Computed values

| formula | symmetry | system | theory | remark | result | measured |
|---|---|---|---|---|---|---|
| orthorhombic Pb$_{2}$BiTaO$_{6}$ | Amm2, no. 38 | applied [001]–[100] shear of +2.25% | rSCAN | - | mean electron effective mass 0.56 m_e | - |
| δ′-NbN | P63/mmc | started as NiAs type | PW91 | doubtful: it includes the strain energy of another functional's geometry | energy relative to the P63/mmc structure 131.1 meV/atom | - |
| PbSnCdSe3 | I4mm | at 4 GPa | PBEsol | - | lattice constant a 4.117 Å; lattice constant c 17.23 Å; density 7.679 g/cm³; mean distance to the nearest neighbour 2.774 Å; shortest distance from Cd to its first shell of neighbours 2.724 Å; longest distance from Cd to its first shell of neighbours 2.912 Å | - |
| SbAlP2 | R3m | - | PET-OMat-S (machine-learned potential) | - | formation energy -0.09 eV/atom | - |
| monoclinic TiTaWVC$_{2}$ | Pm, no. 6 | [100] axis strained uniaxially by +2.25% | r2SCAN | - | lattice constant a 5.324 Å; lattice constant b 3.011 Å; lattice constant c 9.468 Å; density 10.67 g/cm³; mean distance to the nearest neighbour 2.108 Å; shortest distance from V to its first shell of neighbours 2.067 Å | - |
| orthorhombic In$_{3}$P$_{2}$As | Imm2, no. 44 | [100] axis strained uniaxially by +4.5% | PET-OMat-S (machine-learned potential) | - | energy relative to the unstrained cell 12.51 meV/atom; uniaxial stress, positive in tension 3.212 GPa | - |
| rhombohedral Li$_{2}$NbBiSe$_{6}$ | R$\bar{3}$, no. 148 | - | PBEsol | - | volume 22.2 Å³/atom | - |
| GaSb | I-4m2 | - | PBEsol | - | volume 22.8 Å³/atom | - |
| ZrTi2N3 | P-3m1 | at 5 GPa | PET-OMat-S (machine-learned potential) | - | volume 10.3 Å³/atom | - |
| LiAgH2 | R-3m | - | LDA | - | bulk modulus 73 GPa | - |
| monoclinic PdNi$_{3}$Ge$_{2}$Si$_{2}$ | Pm, no. 6 | at 2.5 gigapascals | PBE | - | density of states within about 0.2 eV of the Fermi level 0.276 states/eV per atom | - |
| cubic ordered Mg$_{0.5}$Zn$_{0.5}$In$_{2}$N$_{2}$F$_{2}$ | F$\bar{4}$3m, no. 216 | - | SevenNet-0 (machine-learned potential) | - | bulk modulus 83 GPa | - |
| orthorhombic PdCl$_{2}$ | Pnnm, no. 58 | lattice parameters set to CrCl$_{2}$ values | LDA | - | mean distance to the nearest neighbour 2.357 Å; mean distance from the Pd site to its 6 nearest neighbours 2.407 Å | - |
| body-centered cubic Mo | - | - | PBEsol | - | density of states within about 0.2 eV of the Fermi level 0.618 states/eV per atom; mean Fermi velocity 8.010 10⁵ m/s; shear modulus (Hill average) 127.0 GPa; Young's modulus (Hill average) 330.8 GPa; elastic constant C11 491.9 GPa; elastic constant C12 172.4 GPa | shear modulus = 125 GPa (bcc, polycrystal), Young's modulus = 330 GPa (bcc), C11 = 455 GPa (single crystal), C12 = 168 GPa (single crystal, 298 K) |
| monoclinic LuScSi$_{2}$O$_{7}$ | C2, no. 5 | applied [010]–[001] shear of +3.6% | MACE-MPA-0 (machine-learned potential) | - | energy relative to the unstrained cell 3.887 meV/atom; shear stress 2.819 GPa | - |
| weberite-type Y$_{3}$TaO$_{7}$ | C222$_{1}$, no. 20 | applied [010]–[001] shear of +1.12% | PBEsol | - | mean distance to the nearest neighbour 2.087 Å; shortest distance from Y to its first shell of neighbours 2.195 Å; longest distance from Y to its first shell of neighbours 2.428 Å | - |
| cubic Pb2TiMoO6 | Fm-3m, No. 225 | - | SevenNet-l3i5 (machine-learned potential) | - | elastic constant C11 169.9 GPa; elastic constant C12 177.8 GPa; elastic constant C44 51.92 GPa | - |
| orthorhombic AgCuIn | Imma, no. 74 | - | PBEsol | - | density 9.393 g/cm³; mean distance to the nearest neighbour 2.719 Å; lattice constant a 5.103 Å; lattice constant b 5.395 Å; mean distance from the In site to its 16 nearest neighbours 3.103 Å | - |
| hexagonal Na$_{6}$SbBi | P$\bar{6}$m2, no. 187 | [0001] axis strained uniaxially by +2% | PET-MAD-S 1.6 (machine-learned potential) | without LO-TO splitting | highest zone-center phonon frequency 189 cm-1 | - |
| tetragonal Li$_{2}$VNbSe$_{6}$ | P4/m, no. 83 | lattice parameters set to Li$_{2}$TaNbSe$_{6}$ values | PBEsol | - | net magnetic moment 0.01 μB/atom | - |
| orthorhombic NiPtGeSi | Pmn2$_{1}$, no. 31 | - | PBE | doubtful: it includes the strain energy of another functional's geometry | formation energy -0.46 eV/atom | - |
| monoclinic KFeSSe | Cc, no. 9 | (001) biaxial strain, ε = +3.6% | WC | not the ground state | density of states within about 0.2 eV of the Fermi level 0.518 states/eV per atom; spin polarisation near the Fermi level 52.35 %; largest spin moment on one atom 2.147 μB | - |
| rhombohedral ZrTa$_{4}$C$_{5}$ | R$\bar{3}$m, no. 166 | (0001) biaxial strain, ε = -3% | PBE | - | volume 11.1 Å³/atom | - |
| orthorhombic GeF$_{2}$ | P2$_{1}$2$_{1}$2$_{1}$, no. 19 | - | LDA | - | volume 14.1 Å³/atom | volume = 16.73 Å³/atom (diffraction) |
| CdHg2Te3 | Cm | - | PBEsol | - | volume 34.3 Å³/atom | - |
| monoclinic TaNbO$_{5}$ | P2$_{1}$/m, no. 11 | applied [001]–[010] shear of +2.25% | PET-OMAD-S (machine-learned potential) | - | energy relative to the unstrained cell 0.402 meV/atom; shear stress 0.395 GPa | - |
| orthorhombic KNO$_{3}$ | Pmmn, no. 59 | P21/m before relaxation | PET-MAD-S 1.6+D3(BJ) (machine-learned potential) | - | volume 13.3 Å³/atom | KNO3 (R3m): volume = 15.92 Å³/atom (diffraction) |
| rhombohedral MnPSe$_{3}$ | R$\bar{3}$, no. 148 | - | rev-vdW-DF2 | - | volume 22.9 Å³/atom | - |
| tetragonal YTaSe4 | P-4m2, No. 115 | - | PBEsol | - | volume 23.6 Å³/atom | - |
| rhombohedral Ca$_{4}$PdO$_{6}$ | R$\bar{3}$c, no. 167 | (0001) biaxial strain, ε = -2.4% | r2SCAN | - | volume 12.3 Å³/atom | - |
| rhombohedral NaBiPI | R3m, no. 160 | - | PET-OMat-S (machine-learned potential) | - | volume 30.1 Å³/atom | - |
| Cu3Au-type HfRh$_{3}$ | - | - | PBE | - | density of states within about 0.2 eV of the Fermi level 0.853 states/eV per atom; mean Fermi velocity 4.417 10⁵ m/s | - |